Within vdW-DF, WMo3S3Te5 (Pm) (at 1 GPa) is found to have a hole mass (harmonic mean over directions) of 1.814 m_e. Al₄NP₂As (No. 160) was studied in PBE (remark: without LO-TO splitting), where its highest zone-center phonon equals 663 cm⁻¹. Within LDA, hexagonal CdS is found to have a volume of 23.7 Å³ per atom. As measured, it has a volume of 25.12 Å³/atom (diffraction). Rb₂SnF₆ (No. 147) ([0001]–[11̄00] shear strain: +3.6%) was studied in LDA, where its energy relative to the unstrained cell equals 1.362 meV/atom and its shear stress equals 0.756 GPa. Within HSE06@PBE, WMo3Te8 (Pmm2) (+4.5% shear strain between [010] and [001]) is found to have a calculated band gap of 1.12 eV. Within revPBE, CsCl-type SiCo (No. 221) is found to have a magnetic moment of 0.32 μB per atom. Within r2SCAN, Sr3HfMn2O9 (P4/mmm) (remark: not the ground state) is found to have a density of 6.371 g/cm³, a mean distance to the nearest neighbour of 2.080 Å, a lattice constant a of 3.948 Å, a lattice constant c of 11.63 Å and a mean distance from the Mn site to its 6 nearest neighbours of 1.937 Å. AgNbO₃ (No. 227) was studied in HSE06, where its calculated smallest direct gap equals 3.130 eV. As measured, AgNbO3 (Pbcm) has a band gap of 2.8 eV (polycrystal, UV-vis absorption). Within PBE, InGa₂Al₂As₅ (No. 8) (-1% uniaxial deformation along [010]) is found to have an electron effective mass of 0.04 electron masses. Within LDA, Pb₅C₃Ge₂ (No. 160) is found to have a density of states within about 0.2 eV of the Fermi level of 0.275 states/eV per atom. Within PBE, Pb₃C₂Ge (No. 156) is found to have a density of 8.488 g/cm³, a mean distance to the nearest neighbour of 2.392 Å, a lattice constant a of 3.973 Å, a lattice constant c of 10.28 Å and a mean distance from the Pb site to its first shell of neighbours of 2.378 Å. Within PBEsol, HfWVC₂ (No. 160) is found to have a formation energy of -0.48 eV per atom.